First-principles data

According to DFT (PBEsol), the (10-10) surface of Ti6MnP2 (P-62m, hexagonal) (slab thickness = 11.7 Å) has a density of states N(E) averaged over approximately EF ± 0.2 eV of 0.989 states/eV per atom, a spin polarization near EF of 16.20 % and a largest on-site spin moment of 0.410 μ_B.
At the DFT (r2SCAN) level, a neutral F vacancy (site 1 of 3) in a sheet of In3SeF7 (33-atom cell, from the pure elements) shows an E_form of 5.02 eV.
At the hybrid DFT (HSE06) level, a Fe dopant on a Ta site (Fe_Ta) in TaPtS2Se2 (P3m1, trigonal) (1 in every 4 substituted) shows a density of states N(E) averaged over approximately EF ± 0.4 eV of 0.141 states/eV per atom.
At the HSE06+D3 level, a 2D sheet of zirconium diselenide (ZrSe2) (R-3m, rhombohedral) (4-layer-thick film) shows a computed bandgap energy of 1.01 eV. In the lab, ZrSe2 (P-3m1) shows a band gap of 1.1 eV (film, doped, 1 layer, 300 K, ARPES).